W3ReS8 (space group P-6m2) | PBE+D3(BJ) | total magnetic moment per atom: 0.0 μB/atom
karelianite (divanadium trioxide) | r2SCAN meta-GGA | total magnetic moment per atom: 0.5 μB/atom
AgCuVF<sub>6</sub> (space group P4<sub>2</sub>nm, #102) | PBE+U | total magnetic moment per atom: 0.1 μB/atom
L10 NiPt (space group P4/mmm) | vdW-DF | total magnetic moment per atom: 0.5 μB/atom; vs observed: Ni0.5Pt0.5 (alloy, Fm-3m): saturation moment per atom 0.22 μB (average moment per atom)
VAu4 (space group I4/m), -1.2% biaxial strain in the (110) plane | DFT-LDA | total magnetic moment per atom: 0.3 μB/atom; vs observed: unstrained VAu4 (I4/m): saturation moment per atom 0.2 μB (approximate, one of several experimental values)
CuInCr<sub>2</sub>Se<sub>6</sub> (space group R3, #146) | DFT (PBEsol) | total magnetic moment per atom: 0.4 μB/atom
ferrous telluride (FeTe) (space group P6<sub>3</sub>/mmc, #194) | HSE06 hybrid DFT (remark: not the ground state) | total magnetic moment per atom: 0.0 μB/atom
T′-praseodymium cuprate, -1% biaxial strain in the (001) plane | DFT (PBE) | total magnetic moment per atom: 0.5 μB/atom
SbVS<sub>4</sub>, freestanding sheet, on the lattice of SbVSe4 | DFT-LDA | total magnetic moment per atom: 0.0 μB/atom
KNiHfF<sub>7</sub> (space group Cmcm, #63) | PBE+U | total magnetic moment per atom: 0.2 μB/atom
WCrSe<sub>6</sub> (space group P4/mmm, #123) | DFT (PBE) (remark: doubtful) | total magnetic moment per atom: 0.3 μB/atom
Zr<sub>2</sub>Mn<sub>3</sub>P<sub>3</sub> (space group Ama2, #40) | DFT (PBE) | total magnetic moment per atom: 0.0 μB/atom
CoNiSi (space group F-43m, #216), on the lattice of PtNiSi | DFT (PBEsol) | total magnetic moment per atom: 0.6 μB/atom
Cr<sub>3</sub>SiP (space group P-42<sub>1</sub>m, #113) | DFT (PBEsol) | total magnetic moment per atom: 0.2 μB/atom
monocalcium ferrite (CaFe<sub>2</sub>O<sub>4</sub>) (space group Cmcm, #63) | DFT (PBE) | total magnetic moment per atom: 1.2 μB/atom
iron platinum (FePt) (space group Imm2, #44), +3.6% shear strain between [100] and [010] | DFT (PBEsol) | total magnetic moment per atom: 1.6 μB/atom; vs observed: unstrained FePt (P4/mmm): saturation moment per atom 1.7 μB (magnetization)
tetragonal perovskite monostrontium ruthenate (space group I4/mcm, #140), +1% biaxial strain in the (110) plane | r2SCAN meta-GGA | total magnetic moment per atom: 0.4 μB/atom; vs observed: unstrained SrRuO3 (orthorhombic distorted perovskite (GdFeO3 type), Pnma): saturation moment per atom 0.28 μB (high-field magnetization)
CaCu5-type LaCo5 (space group P6/mmm) | DFT-LDA | total magnetic moment per atom: 1.1 μB/atom; vs observed: saturation moment per atom 1.18 μB (CaCu5 type, 4.2 K)
FePtNi (space group P3m1, #156), +2% biaxial strain in the (0001) plane | DFT-LDA | total magnetic moment per atom: 1.2 μB/atom
KRuO4 (space group I41/a), +4.5% biaxial strain in the (110) plane, other dimensions held | DFT (PBE) | total magnetic moment per atom: 0.2 μB/atom
MnFeCo (space group P3m1, #156), +2.4% uniaxial strain along [11-20] | vdW-DF-cx (remark: doubtful) | total magnetic moment per atom: 0.1 μB/atom
MnFeNi (space group I4mm, #107), +1.5% uniaxial strain along [001] | DFT (PBE) (remark: not the ground state) | total magnetic moment per atom: 1.3 μB/atom
Ca<sub>2</sub>CoAg (space group P4/mmm, #123), +2% biaxial strain in the (001) plane | DFT (PBEsol) | total magnetic moment per atom: 0.2 μB/atom
Fe<sub>3</sub>Au<sub>3</sub>O<sub>8</sub> (space group R32, #155) | DFT (PBEsol) | total magnetic moment per atom: 0.6 μB/atom
CdMnCl<sub>4</sub>, freestanding sheet, -1% uniaxial strain in its plane, at right angles to a shortest lattice vector | HSE06 hybrid DFT | total magnetic moment per atom: 0.8 μB/atom
Cr<sub>4</sub>Cu<sub>3</sub>O<sub>8</sub> (space group P-1, #2) | r2SCAN meta-GGA | total magnetic moment per atom: 0.3 μB/atom
BaSrCoNiO<sub>5</sub> (space group Pmmm, #47), at 8 GPa | r2SCAN meta-GGA | total magnetic moment per atom: 0.5 μB/atom
TiRuAl<sub>2</sub> (space group Fm-3m, #225), at 4.5 GPa | r2SCAN meta-GGA (remark: doubtful) | total magnetic moment per atom: 0.1 μB/atom
SnReS<sub>2</sub>Se<sub>2</sub> (space group Cm, #8) | HSEsol | total magnetic moment per atom: 0.3 μB/atom
PbFe<sub>2</sub>TiO<sub>6</sub> (space group R3, #146) | r2SCAN meta-GGA | total magnetic moment per atom: 0.0 μB/atom
MoFeB2 (space group I41md) | DFT (PBE) | total magnetic moment per atom: 0.4 μB/atom
MnFe2Pt2Co7 (space group Pmm2) | BLYP | total magnetic moment per atom: 1.7 μB/atom